Cs$_{3}$ScF$_{6}$ (No. 225) by HSE06 -> lattice constant a 9.703 Å, density 4.055 g/cm³, mean distance to the nearest neighbour 2.392 Å
NaAlSi (No. 129), -2% biaxial strain parallel to (001) by PBEsol -> lattice constant a 4.022 Å, lattice constant c 7.379 Å, density 2.172 g/cm³, mean distance to the nearest neighbour 2.715 Å, shortest distance from Na to its first shell of neighbours 3.061 Å, longest distance from Na to its first shell of neighbours 3.480 Å [measured: unstrained NaAlSi (tetragonal anti-PbFCl type, P4/nmm): a = 4.125, c = 7.368 Å (single crystal, single-crystal X-ray diffraction)]